MgSiP2 (P3m1) by DFT-PBE → density of states within about 0.2 eV of the Fermi energy 0.152 states/eV per atom, Fermi-surface average of v<sub>F</sub> 2.443 10⁵ m/s
ordered Mg<sub>0.5</sub>Cd<sub>0.5</sub>S<sub>0.5</sub>Se<sub>0.5</sub> (P3m1, trigonal) by DFT (LDA) → calculated smallest direct gap 1.342 eV
CoNi<sub>2</sub>Cu<sub>3</sub>Sn<sub>2</sub> (Pm, monoclinic) by DFT-PBEsol → shortest bond length from Co to its first coordination sphere 2.593 angstrom, maximum distance from Co to its first-shell neighbors 2.818 angstrom
BaPbHf<sub>2</sub>O<sub>6</sub> (P4/mmm, tetragonal), under 10 GPa by DFT-r2SCAN → atomic volume 13.5 Å3/atom
HfNb<sub>2</sub>N<sub>3</sub> (P-3m1, trigonal) by MACE-MPA-0 (machine-learned potential) → atomic volume 11.2 Å3/atom
ordered Nb<sub>0.75</sub>Ta<sub>0.25</sub>C (R-3m, rhombohedral), lattice parameters set to Zr<sub>3</sub>TaC<sub>4</sub> values by DFT-PBE → average nearest-neighbour interatomic distance 2.316 angstrom, mean distance between the niobium site and the 6 closest atoms 2.329 angstrom
ordered Mg<sub>0.4</sub>Cd<sub>0.6</sub>Se<sub>0.2</sub>Te<sub>0.8</sub> (Cm, monoclinic), +3% strain applied along the [010] axis by DFT-r2SCAN → calculated energy band gap 1.66 eV
Sr<sub>2</sub>FeVO<sub>6</sub> (P4/mmm, tetragonal) by DFT-PBE → total magnetic moment per atom 0.33 μB/atom
ordered PbS<sub>0.5</sub>Se<sub>0.25</sub>Te<sub>0.25</sub> (Pm, monoclinic) by DFT-PBE → directionally averaged hole effective mass (harmonic mean) 0.209 m_e
WC-type MoP, (0001)-plane biaxial strain: +1.2% by PET-OMat-S (machine-learned potential) → atomic volume 14.8 Å3/atom [experiment: unstrained MoP (P-6m2): volume = 14.35 Å³/atom (diffraction)]
MoSeTe (P63mc) by DFT (LDA) → calculated smallest direct gap 1.236 eV
Li<sub>2</sub>VNbO<sub>6</sub> (R-3, rhombohedral), lattice parameters set to Li<sub>2</sub>TaNbO<sub>6</sub> values by PET-OMAD-S (machine-learned potential) (remark: doubtful: a control may not isolate what it is meant to, or may not be quite as described) → min. optical phonon freq. at Γ (imag. as negative) -319.8 cm^-1
MnBi<sub>2</sub>Te<sub>4</sub> (R-3m, rhombohedral), -4.5% axial strain along [11-20] at fixed cross-section by PBE+D3(BJ) → total magnetic moment per atom 0.71 μB/atom
BP, sheet by DFT-PBEsol → average in-plane Young's modulus Y<sub>2D</sub> 136.1 N/m
BaMnSb<sub>2</sub> (I4/mmm, tetragonal), +2.4% (001) biaxial strain, out-of-plane dimension fixed by DFT-PBE (remark: not the ground state) → total magnetic moment per atom 1.09 μB/atom
WMo<sub>2</sub>VS<sub>8</sub> (Pmm2, orthorhombic), (100)-plane biaxial strain: -2.25% by GFN1-xTB (tight binding) → density of states within about 0.4 eV of the Fermi energy 0.432 states/eV per atom, total energy per atom referenced to zero strain 6.793 meV atom⁻¹, direction-averaged in-plane stress σ<sub>ip</sub> (positive for tension) -3.086 GPa